Q: What does SOGGA give for Ni3S2 in Cmcm?
A: The atomic volume is 11.5 A^3/atom.
In experiments on Ni3S2 (R32), the volume is 13.60 Å³/atom (diffraction).

Q: What does r2SCAN meta-GGA give for La2Co4InGa3 in P-4m2 (+1% strain applied along the [001] axis)?
A: The DOS near EF (about ±0.2 eV) is 0.600 states/eV per atom, the energy relative to the unstrained structure is 0.406 meV/atom and the σ_uniaxial (tensile > 0) is 0.829 GPa.